SrSn2Si2 (P-3m1) was studied in GGA-PBEsol, where its density equals 4.881 g/cm³, its mean distance to the nearest neighbour equals 2.787 Å, its lattice constant a equals 4.695 Å, its lattice constant c equals 6.793 Å and its mean distance from the Sn site to its 4 nearest neighbours equals 2.747 Å. HfC2 (P6/mmm) was studied in PW91, where its formation energy equals 0.76 eV/atom. Measurements on TiN (Fm-3m) at ambient pressure find a volume of 9.51 Å³/atom (diffraction). Within GGA-PBE, δ-TiN (at 2.5 GPa) is found to have a volume of 9.5 Å³/atom. Within r²SCAN, MoP (P-6m2) (at 16 GPa) is found to have a density of states within about 0.2 eV of the Fermi level of 0.327 states/eV per atom, a mean Fermi velocity of 7.105 10⁵ m/s, a Drude plasma energy (mean over directions) of 5.864 eV, a Drude plasma energy (in the basal plane) of 5.528 eV, a Drude plasma energy (along c) of 6.485 eV and a resistivity times mean free path, ρλ (mean over directions) of 10.98 10⁻¹⁶ Ω m².